DFT results

Q: What does rVV10 give for HfPt2Se3Te3 (space group P3m1)?
A: The formation energy from the elements is -0.5 eV/atom.

Task: estimate the DFT-r2SCAN result for Bi1 Cl1 Se2 Zn4 (space group I4/mmm).
Answer: N(E) within ~0.2 eV of E$_F$ 0.306 states/eV per atom

Q: What does GW (G0W0@r2SCAN) give for ordered ZnSe$_{0.2}$Te$_{0.8}$ (space group I$\bar{4}$)?
A: The strong-absorption edge at α = 10 × 10⁴ cm⁻¹ is 3.457 eV, the R(589 nm) is 23.39 %, the n(589 nm) is 2.873, the extinction coefficient κ (λ = 589 nm) is 0.000, the n(193 nm) is 1.844 and the extinction coefficient κ (λ = 193 nm) is 2.368.

Task: estimate the DD-r2SCANH result for Al2 Ge1 Se1 (space group I$\bar{4}$2d) (under biaxial strain of -1.6% in the (001) plane).
Answer: calculated minimum vertical band gap 2.150 eV

Task: estimate the PBEsol+DMFT result for Ag1 Co3 Rh1 (space group R3m).
Answer: maximum dynamically screened moment of a d shell in the paramagnetic state 1.308 μB, maximum short-time (τ = 0) d-shell moment 1.792 μB and quasiparticle mass enhancement factor m*/m$_b$ 3.334

Q: What does DFT-PBEsol give for Bi1 Te1 Y2 (space group Fd$\bar{3}$m)?
A: The formation energy from the elements is -1.2 eV/atom.

Task: estimate the DFT-r2SCAN result for Co1 Cr1 Mn14 (space group P4/mmm) (at 8 gigapascals).
Answer: volume per atom 10 Å3/atom

Task: estimate the DFT-PBEsol result for Mg1 S1 Te3 Zn3 (space group Amm2) (uniaxial strain ∥ [100]: -1%).
Answer: calculated electronic band gap 0.4 eV

Task: estimate the r2SCAN+D3(BJ) result for Sn1 Te4 Zr1 (space group Cmc2$_1$) (uniaxially strained by +2.25% along [010], zero transverse strain).
Answer: calculated minimum vertical band gap 0.480 eV

Q: What does DFT-HSE06 give for Cu2GaAlO4 (space group P-3m1)?
A: The calculated minimum vertical band gap is 3.924 eV.

Q: What does optPBE-vdW give for La1 S4 V1 (space group I4$_1$/a)?
A: The single-crystal elastic constant C13 is 48.31 GPa, the single-crystal elastic constant C33 is 80.68 GPa, the single-crystal elastic constant C44 is 18.52 GPa, the Poisson's ratio (Voigt–Reuss–Hill average) is 0.376, the polycrystalline P-wave velocity is 4.754 km/s and the shear sound speed (polycrystalline) is 2.117 km/s.

Q: What does DFT-PBEsol give for Cs2 Pb1 S4 Zn2 (space group C2/m) (under biaxial strain of +1.6% in the (001) plane)?
A: The volume per atom is 27 Å3/atom.

Q: What does DFT-HSE06 give for Mo3 Se4 (space group R$\bar{3}$m) (remark: not the ground state; doubtful: it includes the strain energy of another functional's geometry)?
A: The formation energy from the elements is -0.1 eV/atom.

Task: estimate the TASK result for cubic Pb2CuWO6 (space group Fm-3m, #225) (keeping the Pb2MnWO6 lattice).
Answer: net magnetization 0.1 Bohr magnetons per atom

Q: What does r2SCAN+D3(BJ) give for P (phosphorus) (space group P4$_2$/mnm) (remark: doubtful)?
A: The c lattice constant is 5.932 angstrom.

Task: estimate the PBEsol+DMFT result for CdFe$_2$O$_4$ (cadmium ferrite) (space group Imma).
Answer: maximum dynamically screened moment of a d shell in the paramagnetic state 4.743 μB and maximum short-time (τ = 0) d-shell moment 4.766 μB

Q: What does DFT-r2SCAN give for Co2 Si6 Ti1 (space group P$\bar{3}$m1) (under biaxial strain of -2% in the (11$\bar{2}$0) plane)?
A: The lattice constant a is 3.608 angstrom, the c lattice constant is 10.62 angstrom, the density ρ is 4.556 g/cm3, the average distance from each atom to its closest neighbor is 2.279 angstrom, the min. Ti–1NN distance is 2.572 angstrom and the distance from Ti to its farthest first-shell neighbor is 2.811 angstrom.

Task: estimate the DFT-r2SCAN result for B1 C2 Mo2 Sc2 (space group P1).
Answer: formation energy from the elements -0.5 eV/atom

Q: What does N12 give for Bi1 Cd1 Sb1 Zn2 (space group P$\bar{3}$m1) (under biaxial strain of -1.5% in the (0001) plane)?
A: The volume per atom is 24 Å3/atom.

Q: What does MS2 give for 4H-silicon carbide (space group P6$_3$mc) ([1$\bar{1}$00], [11$\bar{2}$0] shear strain component = +1.5%)?
A: The electron band mass is 0.36 m₀.
Experimentally, unstrained SiC (4H, P63mc) has an electron mass of 0.36 m_e (conductivity).

Task: estimate the rigid-ion Morse (force field) result for Sr$_3$Al$_2$O$_6$ (tristrontium aluminate) (space group I4/mmm) (under biaxial strain of -2.4% in the (100) plane).
Answer: elastic strain energy 5.016 meV atom⁻¹ and average in-plane normal stress (+ tensile, − compressive) -2.716 GPa

Q: What does DFT-HSE06 give for Ir1 U1 (space group P2$_1$/c) (uniaxial strain ∥ [010]: +3%)?
A: The calculated electronic band gap is 0.0 eV.
When unstrained Ir1 U1 (P21/c) is measured, the band gap is 0 eV (a metal, no gap).

Q: What does rev-vdW-DF2 give for Pt1 S6 Se2 Zr3 (space group P3m1)?
A: The volume per atom is 23 Å3/atom.

Q: What does PET-OMat-S (machine-learned potential) give for Sc3IrCuNiAl3 (space group P-62m)?
A: The arithmetic mean of the Voigt and Reuss shear moduli is 24.12 GPa, the modulus of elasticity (Hill average) is 67.22 GPa, the single-crystal elastic constant C11 is 128.6 GPa, the single-crystal elastic constant C12 is 82.32 GPa, the single-crystal elastic constant C13 is 101.0 GPa and the single-crystal elastic constant C33 is 120.4 GPa.

Q: What does DFT-HSE06 give for CrB-type manganese monoboride (under biaxial strain of -1.6% in the (010) plane)?
A: The calculated electronic band gap is 0.0 eV.
As measured, unstrained MnB (Pnma) has a band gap of 0 eV (a metal, no gap).

Q: What does PBEsol+U give for Al1 Cu2 In1 O4 (space group P2/m) (+1% biaxial (100) strain at constant perpendicular cell length)?
A: The calculated electronic band gap is 1.2 eV.

Q: What does PBEsol+DMFT give for NiTiO$_3$ (nickel(II) titanate) (space group R32) (R32 site ordering, fraction of unlike pairs = 88%) (remark: not the ground state)?
A: The maximum dynamically screened moment of a d shell in the paramagnetic state is 1.851 μB and the maximum short-time (τ = 0) d-shell moment is 1.896 μB.

Q: What does DFT-PBEsol give for Cr1 Mg5 Ni2 O8 (space group P4/mmm)?
A: The formation energy from the elements is -2.1 eV/atom.

Q: What does DFT-HSE06 give for Hg3CdS4 (space group Amm2)?
A: The calculated electronic band gap is 0.8 eV.

Task: estimate the DFT-HSE06 result for Cu2 O3 Sr1 (space group Pmmn) (at 20 gigapascals).
Answer: N(E) within ~0.4 eV of E$_F$ 0.193 states/eV per atom

Task: estimate the DFT-r2SCAN result for Co2PdFe4 (space group I4mm) (-0.8% biaxial strain in the (110) plane).
Answer: volume per atom 12 Å3/atom

Q: What does DFT-PBEsol give for CuC$_2$N$_3$ (copper(I) dicyanamide) (space group Pnma) (under biaxial strain of +2% in the (001) plane) (remark: doubtful)?
A: The harmonic mean of the directional hole effective masses is 1.065 m₀.